DFT results

Q: What does r²SCAN+SOC give for IrRu$_2$Ti$_3$ in P4/mmm, No. 123?
A: The formation energy is -0.86 eV/atom.

Task: estimate the DFT (PBEsol) result for HgLi$_2$Se in Fm-3m, No. 225 (remark: without LO-TO splitting).
Answer: highest-frequency Γ mode without LO–TO splitting 252 cm^-1

Q: What does DFT (r2SCAN) give for ZnCdO$_2$ in I-42d, No. 122 (remark: without LO-TO splitting)?
A: The highest-frequency Γ mode without LO–TO splitting is 533 cm^-1.

Task: estimate the DFT (PBEsol) result for In$_2$Rh in P4/mmm, No. 123 (using the CoIn$_2$ cell parameters).
Answer: electronic density of states near the Fermi level (within about 0.2 eV) 0.426 states/eV per atom and Fermi-surface average of v$_F$ 8.230 10⁵ m/s

As measured, AlIn3P4 (alloy, P63mc) has a band gap of 2.05 eV (nanostructure, 300 K, cathodoluminescence).
Task: estimate the DFT (LDA) result for AlIn$_3$P$_4$ in I-42m, No. 121.
Answer: calculated band gap E$_g$ 1.20 eV

Task: estimate the DFT (PBEsol) result for Al$_2$Ga$_2$N$_3$P in P3m1, No. 156.
Answer: electronic density of states near the Fermi level (within about 0.2 eV) 0.059 states/eV per atom, isotropic shear modulus μ (Hill approximation) 77.14 GPa, VRH Young's modulus 197.3 GPa, single-crystal elastic constant C11 256.1 GPa, single-crystal elastic constant C12 99.50 GPa and single-crystal elastic constant C13 86.60 GPa

Q: What does rev-vdW-DF2 give for Al$_2$SSe$_2$ in Imm2, No. 44?
A: The lowest ω$_{opt}$(Γ) (< 0 if imaginary) is 90.00 cm^-1, the lattice thermal conductivity (κ$_{xx}$ + κ$_{yy}$ + κ$_{zz}$)/3 at 300 K is 11.21 W/mK and the average κ$_L$ at 300 K (isotopically pure) is 11.69 W/mK.

Q: What does r²SCAN+D3(BJ) give for SrPdF6 in Fm-3m?
A: The formation energy is -2.50 eV/atom.

Q: What does HSE06+D3(BJ) give for PtSnZrS$_6$ in P3m1, No. 156 (shear strain of +1.5% between the [1-100] and [0001] directions)?
A: The calculated band gap E$_g$ is 1.02 eV.

Q: What does TASK give for Mg$_5$CaSe$_6$ in C2/m, No. 12?
A: The orientationally averaged effective hole mass (harmonic average) is 0.480 m_0.

Task: estimate the mBEEF result for CuPt$_2$B in P-3m1, No. 164.
Answer: electronic density of states near the Fermi level (within about 0.2 eV) 0.200 states/eV per atom and Fermi-surface average of v$_F$ 7.831 10⁵ m/s

Q: What does TASK give for MgHfSiO5 in Cc?
A: The calculated band gap E$_g$ is 6.69 eV.

Q: What does DFT (PBEsol) give for Al$_2$W$_2$SO$_7$ in Imm2, No. 44?
A: The volume is 11.1 Å3/atom.

Q: What does DFT (r2SCAN) give for Cu$_8$NiCo in P2/m, No. 10?
A: The average Co-site bond length (12 nearest neighbors) is 2.517 Å.

Q: What does hybrid DFT (HSE06) give for CdMg$_2$Se$_2$Te in Cmc2$_1$, No. 36?
A: The volume is 29.2 Å3/atom.

Q: What does r²SCAN+rVV10 give for Mg$_2$Zn$_3$STe$_4$ in R3m, No. 160?
A: The electron band mass is 0.18 m_0.

Q: What does DD-r²SCANH give for Al$_4$CN$_2$O in I-42m, No. 121 (at a pressure of 9 GPa)?
A: The calculated band gap E$_g$ is 3.76 eV.

Q: What does PET-OMAD-S+D3(BJ) (machine-learned potential) give for Sn$_2$HfS$_4$Se$_2$ in Cm, No. 8 (+2.4% isotropic strain within the (001) plane)?
A: The volume is 22.4 Å3/atom.

Task: estimate the DFT (LDA) result for CuSiO$_3$ in Pmma, No. 51 (remark: not the ground state; doubtful: it includes the strain energy of another functional's geometry).
Answer: formation energy -2.11 eV/atom

Q: What does DFT (r2SCAN) give for beta-MoGe2 in I4/mmm (-2.4% uniaxial strain along [100])?
A: The electronic density of states near the Fermi level (within about 0.2 eV) is 0.191 states/eV per atom, the Fermi-surface average of v$_F$ is 4.121 10⁵ m/s, the E(ε) − E(0) is 8.433 meV per atom and the uniaxial stress (tension positive) is -7.329 GPa.

Q: What does DFT (PBEsol) give for AlInSc$_2$N$_4$ in Pm, No. 6 (+1% [010] uniaxial strain)?
A: The E(ε) − E(0) is 0.553 meV per atom and the uniaxial stress (tension positive) is 1.310 GPa.

Q: What does PET-OMAD-S (machine-learned potential) give for BiAuCa$_2$ in Fm-3m, No. 225?
A: The volume is 26.1 Å3/atom.

Q: What does hybrid DFT (HSE06) give for Sn$_2$AgIn$_2$ in P3m1, No. 156?
A: The calculated band gap E$_g$ is 0.00 eV.

Q: What does SevenNet-l3i5+D3(BJ) (machine-learned potential) give for TiCdLiNaO$_4$ in I-4, No. 82?
A: The isotropic shear modulus μ (Hill approximation) is 22.41 GPa, the VRH Young's modulus is 60.62 GPa, the single-crystal elastic constant C11 is 104.2 GPa, the single-crystal elastic constant C12 is 57.06 GPa, the single-crystal elastic constant C13 is 62.42 GPa and the single-crystal elastic constant C33 is 67.04 GPa.